PbSiO3 [P2/c] was studied in LAK, where its heat of formation equals -2.42 eV/atom. As measured, PbSiO3 (P2/c) has a formation enthalpy of -273.83 kcal/mol (alamosite). Within r²SCAN, marcasite-type ruthenium diantimonide [Pnnm, no. 58] is found to have a b lattice parameter of 6.719 angstrom. As measured, it has a = 5.951, b = 6.674, c = 3.179 Å (X-ray diffraction, on the paper's own axes). barium ytterbium copper oxide (BaYb2CuO5) [Pnma, no. 62] was studied in HSE06, corrected for spin-orbit coupling, where its heat of formation equals -2.67 eV/atom. Mg2GeSe4 [Pnma] (on the r2SCAN structure) was studied in G0W0 from r²SCAN, where its calculated direct gap Eg^dir equals 3.17 eV. In experiments on it, the band gap is 2.02 eV (orthorhombic, single crystal). Within vdW-DF-cx, skutterudite LaRu4P12 is found to have an a-axis length of 8.058 angstrom. Measurements on LaRu4P12 (Im-3) find a = 8.056 Å. InGaO3 II (using the r²SCAN-relaxed structure) was studied in LC-ωPBE, where its calculated E_gap equals 8.75 eV. In the lab, InGaO3 (β-Ga2O3 type, C2/m) shows a band gap of 3.3 eV (approximate). Within GGA-PBE, sodium chlorate (NaClO3) [P2_13, no. 198] is found to have a C33 of 42.8 GPa, a C44 of 11.1 GPa and a C66 of 11.1 GPa. Experiment gives it a C44 of 11.56 GPa (single crystal). cadmium chromium selenide spinel was studied in AM05, where its mean atomic volume equals 21.9 Å3/atom. In the lab, it shows a volume of 22.07 Å³/atom (diffraction). Within HSE06+D3, barium gallium tin selenide (Ba4Ga4SnSe12) [P-42_1c, no. 114] is found to have an a-axis length of 13.489 angstrom and a lattice parameter c of 6.396 angstrom. As measured, it has a = 13.607, c = 6.51 Å (tetragonal). Within r²SCAN+D4, Reuss's bound, as under hydrostatic pressure, szomolnokite (FeSO4·H2O) [C2/c] is found to have a compression modulus of 51 GPa. When it is measured, the bulk modulus is 45 GPa (high-pressure diffraction). Within GGA-PBEsol, lithium metagermanate (Li2GeO3) [Cmc2_1, no. 36] is found to have a calculated E_gap of 3.69 eV. Experimentally, it has an optical gap of 6.0 eV. cubic yttrium(III) oxide [Ia-3, no. 206] was studied in B3LYP, where its calculated direct gap Eg^dir equals 6.02 eV. In experiments on Y2O3 (Ia-3), the band gap is 5.8 eV. Within RPBE, Tl3PS4 [Pnma] (remark: it relaxed far from the starting structure) is found to have an a-axis length of 9.570 angstrom, a b lattice parameter of 12.716 angstrom and a lattice parameter c of 9.637 angstrom. Experimentally, Tl3PS4 (Pnma) has a = 8.733, b = 10.849, c = 8.959 Å (diffraction, on the paper's own axes). Within revPBE, rhodium silicide (Rh2Si) [Pnma, no. 62] is found to have a magnetic moment of 0.00 μB/atom. CuSiO3·H2O dioptase was studied in HSE, where its calculated direct gap Eg^dir equals 4.33 eV. Measurements on it find a band gap of 3.8 eV (rhombohedral dioptase, hexahydrate, powder, 300 K, UV-VIS reflectance). defect chalcopyrite zinc gallium selenide was studied in r²SCAN-L, where its a-axis length equals 5.577 angstrom and its lattice parameter c equals 10.964 angstrom. In experiments on it, a = 5.496, c = 10.99 Å (defect chalcopyrite, 298 K, structure uncertain).